First-principles data

orthorhombic MoPt₂ in Immm, orthorhombic, +0.8% isotropic strain within the (100) plane by MEAM (force field) -> lowest Γ-point phonon frequency excluding acoustic modes (imaginary reported as negative) 77.16 cm-1
cubic YGe₃ in Pm3̄m, cubic by DFT-PBEsol (remark: without LO-TO splitting) -> ω_max(Γ) 201 cm-1
Ti2AlN in P63/mmc, -1% biaxial strain in the (0001) plane by DFT-PBEsol -> mean atomic volume 12.7 A^3/atom
rhombohedral Ti₂GaB₆ in R3̄m, rhombohedral by DFT-PBEsol -> single-crystal elastic constant C33 387.8 GPa, single-crystal elastic constant C44 151.8 GPa, VRH Poisson's ratio 0.199, polycrystalline longitudinal sound velocity 9.648 km/s, transverse elastic wave velocity in the polycrystal 5.916 km/s, θD^el 949.1 K
tetragonal Fe₃GaAl₂ in P4/mmm, tetragonal, -2.4% isotropic strain within the (001) plane by PET-OMat-S (machine-learned potential) -> strain energy 7.266 meV/atom, average in-plane normal stress (+ tensile, − compressive) -4.082 GPa
rhombohedral ordered In₀.₅Al₀.₅P₀.₅As₀.₅ in R3m, rhombohedral, +1% isotropic strain within the (0001) plane by DFT-HSE06 -> calculated lowest direct band-gap energy E_dir 1.969 eV
tetragonal TaNb₂Au₃ in P4/mmm, tetragonal by DFT-HSE06 (remark: doubtful: it includes the strain energy of another functional's geometry) -> enthalpy of formation -0.05 eV atom⁻¹
BaLaNi2Ru2Ge4 in C222 by optB88-vdW (remark: doubtful: it includes the strain energy of another functional's geometry) -> enthalpy of formation -0.49 eV atom⁻¹
cubic LiLuPtSn in F4̄3m, cubic by DFT-PBEsol -> mean atomic volume 17.7 A^3/atom
rhombohedral ordered Sc₀.₂In₀.₆Ga₀.₂N in R3m, rhombohedral, -2.25% (0001) biaxial strain, out-of-plane dimension fixed by DFT-r2SCAN -> lowest Γ-point phonon frequency excluding acoustic modes (imaginary reported as negative) 47.57 cm-1
L12 trinickel aluminide, +1% strain applied along the [001] axis by EAM (force field) -> lowest Γ-point phonon frequency excluding acoustic modes (imaginary reported as negative) 213.5 cm-1
GaAl2B2N5 in Imm2, at 4 GPa by r2SCAN0 -> calculated band-gap energy 5.10 eV
trigonal Ba₂ZnF₆ in P3̄m1, trigonal by DFT-r2SCAN -> electron effective mass m* 0.50 m0
Y4Te3S4 in C2/m by DFT-r2SCAN -> lowest Γ-point phonon frequency excluding acoustic modes (imaginary reported as negative) 14.22 cm-1, average ε∞ 7.440, directionally averaged long-wavelength refractive index 2.728
tetragonal RbCdAs in P4/nmm, tetragonal by LAK -> enthalpy of formation -0.53 eV atom⁻¹
trigonal Cd₃PbS₃Te in P3m1, trigonal by optB88-vdW (remark: without LO-TO splitting) -> ω_max(Γ) 274 cm-1
NbN in I41md, -1.2% biaxial strain in the (001) plane by DFT-r2SCAN -> lattice constant a 2.870 angstrom, lattice constant c 10.36 angstrom, ρ_calc 8.321 g cm⁻³, mean nearest-neighbour (NN) spacing 2.200 angstrom, shortest Nb–neighbor distance in the first coordination shell 2.200 angstrom, maximum first-shell bond length around niobium 2.257 angstrom; vs expt.: unstrained NbN (hexagonal): density 8.43 g/cm³
Be2PN3 in Cmc21, -0.75% uniaxial strain along [001] by DFT-PBEsol -> lowest Γ-point phonon frequency excluding acoustic modes (imaginary reported as negative) 316.3 cm-1, average ε∞ 4.667, directionally averaged long-wavelength refractive index 2.160
trigonal ordered Sn₀.₅Si₀.₁₂₅Ge₀.₃₇₅ in P3m1, trigonal by DFT-HSE06 (remark: without LO-TO splitting) -> ω_max(Γ) 368 cm-1
orthorhombic ordered AlAs₀.₇₅Sb₀.₂₅ in Pmm2, orthorhombic, +1% isotropic strain within the (001) plane by r2SCAN+rVV10 -> strain energy 1.591 meV/atom, average in-plane normal stress (+ tensile, − compressive) 1.062 GPa
4H-elemental silver in P6₃/mmc, hexagonal, -2.4% strain applied along the [112̄0] axis by DFT-HSE06 -> electronic density of states near the Fermi level (within about 0.2 eV) 0.239 states/eV per atom, ⟨vF⟩ 14.86 10⁵ m/s, longitudinal stress in uniaxial tension (+) or compression (−) -2.412 GPa
trigonal GaAl₂As₃ in P3m1, trigonal, +2% isotropic strain within the (101̄0) plane by DFT-HSE06 -> calculated band-gap energy 1.73 eV
rhombohedral YInTe₂ in R3̄m, rhombohedral by SOGGA -> enthalpy of formation -0.91 eV atom⁻¹
cubic Ti₃SiC in Pm3̄m, cubic by PET-OMat-S (machine-learned potential) -> Hill shear modulus 52.45 GPa, Young's modulus (Voigt–Reuss–Hill average) 141.3 GPa, single-crystal elastic constant C11 243.7 GPa, single-crystal elastic constant C12 109.5 GPa, single-crystal elastic constant C44 44.44 GPa, VRH Poisson's ratio 0.347
rhombohedral VTiCN in R3m, rhombohedral by DFT-HSE06 (remark: without LO-TO splitting) -> ω_max(Γ) 738 cm-1
monoclinic BiIn₂ScTe₆ in Cm, monoclinic by optB88-vdW (remark: doubtful: the gap is so narrow that the bands may be crossed or inverted) -> calculated lowest direct band-gap energy E_dir 0.545 eV
tetragonal BaCu₂O₂ in I4₁/amd, tetragonal by DFT-r2SCAN -> lattice constant a 5.730 angstrom, lattice constant c 10.03 angstrom, ρ_calc 5.978 g cm⁻³, mean nearest-neighbour (NN) spacing 1.986 angstrom, shortest O–neighbor distance in the first coordination shell 1.825 angstrom, maximum first-shell bond length around oxygen 1.825 angstrom; vs expt.: a = 5.722, c = 10.064 Å (diffraction)
CsRbH2Se2 in P1 by DFT-r2SCAN -> Γ-point frequency of the computational cell's topmost phonon branch 2370 cm-1, mixing energy relative to CsHSe and RbHSe in the P1̄ structure 7.043 meV/atom
TiPt2S2Se4 in P3m1 by r2SCAN+rVV10 (remark: without LO-TO splitting) -> ω_max(Γ) 331 cm-1
wurtzite boron monophosphide in P6₃mc, hexagonal, +0.8% strain applied along the [0001] axis by DFT-HSE06 -> calculated lowest direct band-gap energy E_dir 3.711 eV; vs expt.: BP (F-43m): smallest direct gap 4.25 eV (film, photo- and electroreflectance)
RuO2 in P42/mnm, +3.6% shear strain between [110] and [001] by MACE-MPA-0 (machine-learned potential) -> strain energy 3.661 meV/atom, tangential stress 2.971 GPa
trigonal LiTlTiF₆ in P312, trigonal by r2SCAN+rVV10 -> harmonic mean of the directional hole effective masses 1.305 m0